DFT results

ordered Ga0.25Al0.75N in Pmn21, no. 31, interstitial Cl by the study of a defect (r2SCAN, against HSE06's band edges) → defect's formation energy in mid-gap, under the growth that favours it 8.29 eV, mid-gap cost of interstitial Cl from its element 6.60 eV
HfSnO4 in Amm2 by r2SCAN meta-GGA → theoretical least direct gap 2.27 eV
Li2SrRuSi in P4/nmm, no. 129 by r2SCAN meta-GGA → bulk modulus 35 GPa
RhPb2 in I4/mcm, no. 140, (211) slab by r2SCAN meta-GGA → surface energy 0.6 J/m2
HfV2 in P63/mmc by r2SCAN meta-GGA → density 9.31 g/cm³, energy above competing phases 21 meV/atom, cohesive energy 5.21 eV/atom, states at Fermi level 1.43 per eV per atom; vs experiment: HfV2 (Laves C15, Fd-3m): density = 9.3 g/cm³
TaAl2Si in I4/mmm, no. 139 by r2SCAN meta-GGA → formation energy -0.2 eV/atom
CsTh2As3 in P-3m1, no. 164 by DD-RSH-CAM with spin-orbit coupling → theoretical band gap 1.0 eV
ordered Ge0.125Si0.875 in R-3m, no. 166 by HSE06 hybrid DFT → formation energy 0.0 eV/atom
LaAu3O6 in C2/c by r2SCAN meta-GGA → shear modulus 39 GPa, Young's modulus 103 GPa
CuBe3AlO5 in P63mc, (10-10) surface by r2SCAN meta-GGA (remark: may be polar) → surface energy 2.0 J/m2
TiO2 in C2/m, no. 12 by r2SCAN+U → shear modulus 63 GPa, Young's modulus 171 GPa; vs experiment: TiO2 (phase not stated): shear modulus = 111 GPa; TiO2 (rutile, P42/mnm): Young's modulus = 290 GPa
Hg8P2Se7 in P2221 by r2SCAN meta-GGA → formation energy -0.2 eV/atom
Ta3BeB5 in P-62m, (10-11) surface by r2SCAN meta-GGA → surface energy 2.9 J/m2
ZrGa2Al in P4/mmm, (111) surface by r2SCAN meta-GGA → work function 4.3 eV
ScHf6TiN10 in C2/m, no. 12 by r2SCAN meta-GGA → density 10.41 g/cm³, energy above competing phases 20 meV/atom, cohesive energy 7.17 eV/atom, states at Fermi level 0.06 per eV per atom
NaScTe2 in R-3m, no. 166 by r2SCAN meta-GGA → net magnetic moment 0.0 μB/atom
Hf2Zr2MoC5 in C2/m, no. 12 by r2SCAN meta-GGA → volume 12 Å³/atom
La3Ga3Mo2O12 in P1, no. 1 by r2SCAN meta-GGA → bulk modulus 114 GPa
Sr3Ir8Ge7Si in Amm2 by r2SCAN meta-GGA → formation energy -0.6 eV/atom
mullite-type Bi2Ga4O9 by G₀W₀@r2SCAN → theoretical band gap by G0W0 4.77 eV; vs experiment: band gap = 2.75 eV (powder)
CdZn2BeTe4 in Pmn21, no. 31 by r2SCAN+rVV10 → density 5.65 g/cm³, energy above competing phases 11 meV/atom, cohesive energy 2.81 eV/atom
Cu2HgGeSe2S2 in C2, no. 5, (101) slab by r2SCAN meta-GGA → surface energy 0.4 J/m2
BaSrAs in R-3m, no. 166 by rev-vdW-DF2 → formation energy -0.9 eV/atom
MnPd5Hg2 in C2/m, no. 12 by r2SCAN meta-GGA → volume 16 Å³/atom